DFT results

When the Mg-Pt-Al compound Mg2PtAl (P63/mmc) is calculated with PBEsol, the electronic density of states near the Fermi level (within about 0.2 eV) is 0.293 states/eV per atom.
When In2Al3P4As (Imm2) is calculated with PET-OMAD-S (machine-learned potential), the Debye temperature ΘD from the average sound velocity is 358.1 K.
We ran r2SCAN on the (010) surface of TaMn2Co3 (Cmmm) (6.2 Å film) (remark: doubtful) and found that its work function is 4.71 eV.
When ScSbSe2S (Pm) is calculated with LDA, the cell volume per atom is 23.7 Å3/atom.
When a neutral Cu interstitial in LaCu2Ga3 (P6/mmm) (36-atom cell, from the pure elements) is calculated with r²SCAN+rVV10 (remark: doubtful: it includes the strain energy of another functional's geometry), the formation energy E_f is 2.13 eV.
When the (100) surface of LaCu2P2 (P4/nmm) (6.3 Å film) is calculated with PET-MAD-S 1.6 (machine-learned potential), the specific surface energy is 0.91 J m-2.
We ran HSE06 on the (10-10) face of Ca-Cu-Ga compound Ca2Cu3Ga (P63/mmc) (film 9.2 angstroms in thickness) and found that its calculated band-gap energy is 0.00 eV.
When CsCrTe2 (R-3m) is calculated with SevenNet-0 (machine-learned potential), the cell volume per atom is 33.8 Å3/atom.
We ran HSEsol on a 2D sheet of YI3 (yttrium iodide) and found that its calculated max. energy gap near EF is 4.080 eV and its calculated electronic gap between occupied and empty levels is 4.080 eV.
We ran SG4 on neutral Ge on the Au site in ZrAuGe2 (zirconium gold germanide) (P4/mmm) (32-atom supercell, elemental reference states) (remark: doubtful: it includes the strain energy of another functional's geometry) and found that its formation energy E_f is 0.50 eV.
We ran r²SCAN+SOC on the Mg-Sc-Ir compound MgSc2Ir (P4/mmm) and found that its enthalpy of formation is -0.61 eV atom⁻¹.
We ran r2SCAN on Ti at the Al position in B2 IrAl (1 of 16 replaced) (remark: doubtful: the average over energy may be far from the value at the Fermi level itself, and can even change the other way) and found that its electronic density of states near the Fermi level (within about 0.4 eV) is 0.423 states/eV per atom.
We ran HSE06 on Si at the Ga position (next to 4 Sb) in Ga3Al2As2Sb3 (I-4m2) (1 of 9 replaced) and found that its calculated max. energy gap near EF is 0.742 eV and its calculated electronic gap between occupied and empty levels is 0.000 eV.
When BaAu2 (I41/amd) is calculated with PET-OMat-S (machine-learned potential), the cell volume per atom is 30.0 Å3/atom. Experimentally, BaAu2 (P6/mmm) has a volume of 27.44 Å³/atom (diffraction).
When the Zn-Al compound ZnAl3 (C2/m) is calculated with r2SCAN, the electronic density of states near the Fermi level (within about 0.4 eV) is 0.350 states/eV per atom.
When I at the Te position in Y2TeSe (P4mm) (1 of 8 replaced) is calculated with HSE06, the ΔE_sub is 1.33 eV.
When Fe at the Ni position (next to 7 Al, 1 Cu and 6 Ni) in Ni-Cu-Al compound Ni6CuAl5 (C2/m) (1 of 12 replaced) is calculated with HSE06, the ΔE_sub is 1.82 eV.
We ran HSE12s on the (110) face of Mg-Ir-Rh-Al compound MgIrRhAl (F-43m) (film 6.4 angstroms in thickness) (remark: doubtful) and found that its electronic density of states near the Fermi level (within about 0.2 eV) is 0.466 states/eV per atom.
When W substituting for Al in zinc-blende AlP (F-43m) (1 in 27) is calculated with LDA (remark: doubtful: the moment doesn't fit the electron count, so bands are partly filled on this k-mesh), the total magnetic moment per cell is 1.743 μB and the largest on-site spin moment is 1.024 μB.
When As at the Ti position (next to 10 Pd and 4 Ti) in Ti-Pd compound Ti3Pd5 (P4/mmm) (dopant: As, 8.33%) is calculated with LDA, the electronic density of states near the Fermi level (within about 0.4 eV) is 0.865 states/eV per atom.
When a neutral H interstitial in Mg5AgSn4 (P4/mmm) (40-atom cell) is calculated with optB88-vdW, the electronic density of states near the Fermi level (within about 0.4 eV) is 0.396 states/eV per atom.
When the (101) face of Fe-Ir compound Fe5Ir (P4/mmm) (film 10.7 angstroms in thickness) is calculated with HSE06, the calculated band-gap energy is 0.00 eV.
When a 2D sheet of BiSbTe3 (Pmn21) (layer count 1) is calculated with HSE06+D3, the cleaving energy is 0.24 J m-2.
When the (100) face of Zr-Ti-Sn compound ZrTiSn (I4/mmm) (film 4.0 angstroms in thickness) is calculated with PBEsol+DMFT, the largest long-lived d-shell local moment in the paramagnetic state is 0.635 μB, the largest instantaneous d-electron local moment is 1.764 μB and the mass enhancement m*/m is 1.300.